Computed values

[PET-OMat-S (machine-learned potential)] RbSc5Te7Se [#8]: V/N = 31.5 Å³/atom
[DFT (r2SCAN)] HfTiSn [#194]: V/N = 20.0 Å³/atom
[rVV10] Sr2SnI6 [#12]: V/N = 44.0 Å³/atom
[DFT (r2SCAN)] Pb2SnTeSe2 [#8]: V/N = 31.0 Å³/atom
[SevenNet-0 (machine-learned potential)] NbWNi2Ge2 [Pmn21]: V/N = 14.1 Å³/atom
[EAM (force field)] TaCoCuAl [F-43m]: V/N = 14.0 Å³/atom
[PET-OMat-S (machine-learned potential)] Au2SiTe4 [#121]: V/N = 30.9 Å³/atom
[PET-OMat-S (machine-learned potential)] Li14Cu2O9 [P-3]: V/N = 9.2 Å³/atom
[DFT (r2SCAN)] La5Sn2Ge [#55]: V/N = 33.5 Å³/atom
[rVV10] NbV3Se8 [#44]: V/N = 21.6 Å³/atom
[DFT-PBEsol] ZnCdSn2Sb4 [I-4]: V/N = 32.6 Å³/atom
[r2SCAN+D3(BJ)] Ba2SrSnO [#123]: V/N = 30.8 Å³/atom
[DFT (r2SCAN)] ZrTaNbN [#129]: V/N = 15.4 Å³/atom
[PET-OMat-S (machine-learned potential)] Mg2NiO4 [Cmmm]: V/N = 10.3 Å³/atom
[DFT-PBEsol] ordered Hf0.75Ti0.25P [#156]: V/N = 16.9 Å³/atom
[DFT (r2SCAN)] AuAg6In2 [#12]: V/N = 18.2 Å³/atom
[SevenNet-l3i5 (machine-learned potential)] V5Cr3 [#123]: V/N = 12.6 Å³/atom
[DFT-PBEsol] Ti4Nb4Rh [#139]: V/N = 16.4 Å³/atom
[DFT-PBEsol] CaCdCu4O6 [#25]: V/N = 11.9 Å³/atom
[DFT-PBEsol] Mg2Hg4S2Te3Se [#1]: V/N = 29.5 Å³/atom
[PET-OMat-S (machine-learned potential)] BeAg2GeTe4 [#42]: V/N = 29.6 Å³/atom
[r2SCAN+D3(BJ)] NbTeSeI2 [C2/m]: V/N = 31.6 Å³/atom
[DFT-PBEsol] Mg2YGa4 [C2/c]: V/N = 19.4 Å³/atom
[DFT-PBEsol] CaMg2AsSb [#156]: V/N = 25.3 Å³/atom
[rVV10] HfZrS2Se2 [Pm]: V/N = 24.4 Å³/atom
[MACE-MPA-0 (machine-learned potential)] CrIr5 [#38]: V/N = 14.0 Å³/atom
[PET-MAD-S 1.6 (machine-learned potential)] La2CdAs4 [#115]: V/N = 25.3 Å³/atom
[DFT (r2SCAN)] Ba2IrO3 [Immm]: V/N = 17.5 Å³/atom
[rVV10] GeBiTe3 [#162]: V/N = 34.9 Å³/atom
[DFT (LDA)] Pd3In [Pm-3m]: V/N = 15.2 Å³/atom
[PET-OMat-S (machine-learned potential)] Ag2HgSiSeTe3 [#8]: V/N = 31.0 Å³/atom
[DFT (r2SCAN)] thallium(III) fluoride [#62]: V/N = 12.5 Å³/atom; vs observed: volume = 12.40 Å³/atom (diffraction)